{"formula": "PtRhNi", "sg": "No. 156", "xc": "N12", "electronic DOS in a window of about ±0.2 eV centered on the Fermi energy [states/eV per atom]": 1.665, "spin polarisation near the Fermi level [%]": -21.75, "largest on-site spin moment [μ_B]": 0.767}
{"formula": "Cu2GaVS4", "sg": "No. 82", "xc": "WC", "total magnetic moment per atom [Bohr magnetons per atom]": 0.25}
{"formula": "Na3Mn2BiO6", "sg": "No. 5", "xc": "r²SCAN", "conduction-band effective mass [m_0]": 1.87}
{"formula": "Au4AgGa", "sg": "No. 65", "xc": "SG4", "volume [A^3/atom]": 16.7}
{"formula": "Al3BAs3Sb", "sg": "No. 38", "xc": "GGA-PBEsol", "orientationally averaged effective hole mass (harmonic average) [m_0]": 0.222}
{"formula": "TaSe5", "sg": "No. 63", "case": "under biaxial strain of -1% in the (100) plane", "xc": "HSE06+D3(BJ)", "volume [A^3/atom]": 22.6}
{"formula": "TaNi", "sg": "Pm-3m", "case": "on the lattice of TaCu", "xc": "HSE", "computed bandgap energy [eV]": 0.00}
{"formula": "WMo2Se6", "sg": "P-6m2", "case": "-3% biaxial strain in the (0001) plane", "xc": "r²SCAN", "conduction-band effective mass [m_0]": 0.47}
{"formula": "V6C3O", "sg": "No. 146", "xc": "vdW-DF-C09", "remark": "doubtful: it includes the strain energy of another functional's geometry", "formation energy per atom [eV/atom]": -0.89}
{"formula": "Gd2S3-type Y2O3", "sg": "Pnma", "case": "+1.6% biaxial strain in the (001) plane", "xc": "r²SCAN", "computed direct band gap [eV]": 3.288, "measured": "unstrained Y2O3 (Ia-3): band gap = 5.6 eV (approximate)"}
{"formula": "Pd5Cu4", "sg": "No. 139", "case": "under biaxial strain of +1% in the (100) plane", "xc": "EAM (force field)", "ΔE vs. the undeformed cell [meV atom⁻¹]": 1.898, "mean biaxial stress (tension positive) [GPa]": 2.232}
{"formula": "ScIn2Se4", "sg": "Imma", "xc": "r²SCAN", "volume [A^3/atom]": 27.0}
{"formula": "SNF3", "sg": "Pnma", "case": "at 6 GPa", "xc": "rev-vdW-DF2", "orientationally averaged effective hole mass (harmonic average) [m_0]": 1.917}
{"formula": "MnSnS4", "sg": "No. 10", "case": "FM spin arrangement", "xc": "r2SCAN+rVV10", "total magnetic moment per atom [Bohr magnetons per atom]": 0.50}
{"formula": "Nb2Co2SiGe", "sg": "No. 115", "xc": "MACE-MPA-0 (machine-learned potential)", "Voigt–Reuss–Hill shear modulus [GPa]": 81.56, "Young's modulus (Voigt–Reuss–Hill average) [GPa]": 215.0, "elastic stiffness c11 [GPa]": 306.1, "elastic stiffness c12 [GPa]": 138.5, "elastic stiffness c13 [GPa]": 146.1, "elastic stiffness c33 [GPa]": 297.2}
{"formula": "Ti3Rh6Fe2Ir", "sg": "No. 12", "xc": "PET-OMat-S (machine-learned potential)", "K0 [GPa]": 163}
{"formula": "RbKC2O2", "sg": "No. 63", "case": "uniaxial strain ∥ [010]: -1.5%", "xc": "HSE", "volume [A^3/atom]": 17.7}
{"formula": "CF5NS2", "sg": "No. 2", "case": "under biaxial strain of +1% in the (100) plane", "xc": "r2SCAN+D3(BJ)", "computed bandgap energy [eV]": 3.50}
{"formula": "COTe", "sg": "No. 160", "xc": "rVV10", "volume [A^3/atom]": 26.2}
{"formula": "KTlCl4", "sg": "No. 88", "xc": "HSE", "volume [A^3/atom]": 32.3, "measured": "volume = 30.33 Å³/atom (diffraction)"}
{"formula": "MnFeCo2Ni4", "sg": "No. 25", "xc": "r²SCAN", "volume [A^3/atom]": 11.1}
{"formula": "Li2CuCl3", "sg": "No. 139", "xc": "HSE", "computed direct band gap [eV]": 4.392, "orientationally averaged effective hole mass (harmonic average) [m_0]": 0.854}
{"formula": "Ag5F4Br", "sg": "No. 87", "xc": "GGA-PBEsol", "formation energy per atom [eV/atom]": -0.76}
{"formula": "C5H3I2N", "sg": "No. 42", "case": "uniaxial strain ∥ [100]: -0.75%", "xc": "DD-RSH-CAM", "computed direct band gap [eV]": 5.878}